DFT results

Compound & Space group & Method & Result & observed \\
\hline
orthorhombic SrPdGe (strontium palladium germanide) & Cmcm, no. 63 & a learned potential, which relaxed it where DFT didn't & MLIP-optimized volume 21.79 Å³ per atom; ML-potential formation energy at its own relaxed geometry -0.685 eV/atom; distance to the convex hull for the structure optimised solely with a machine-learnt potential 91 meV per atom & - \\
cubic Pd$_{2}$AlSi (palladium aluminum silicide) & Fm-3m, no. 225 & GGA-PBEsol & theoretical electronic band gap 0.00 eV & - \\
trigonal AlLiO$_{6}$Te$_{2}$ & P3m1, no. 156 & a fit to the RPA's screening (on r2SCAN's bands) & inverse screening length μ 1.36 Å⁻¹ & - \\
orthorhombic CFO$_{3}$Sc & Pmma, no. 51 & HSE & magnetic moment 0.00 μB per atom & - \\
cubic BaRhH$_{8}$ (barium rhodium hydride) & Fm-3m, no. 225 & r2SCAN with the coupling to phonons & linear specific heat coefficient at the r2SCAN level 5.00 mJ/(mol K²) & - \\
rocksalt AgBr & Fm-3m, no. 225 & r2SCAN+rVV10 & total (electronic + ionic) dielectric constant 11.2 & static permittivity = 12.5 (295 K) \\
Sc6WO12 & R-3 & r²SCAN & mass density 4.98 g cm⁻³; ΔE vs. competing phases -10 meV per atom; E$_{coh}$ per atom 7.05 eV/atom & - \\
orthorhombic AsPRu & Pmn2$_{1}$, no. 31 & QSGW & theoretical electronic band gap 0.94 eV & AsPRu (phase not stated): optical gap = 0.8 eV (298 K, approximate, sintered powder, diffuse reflectance) \\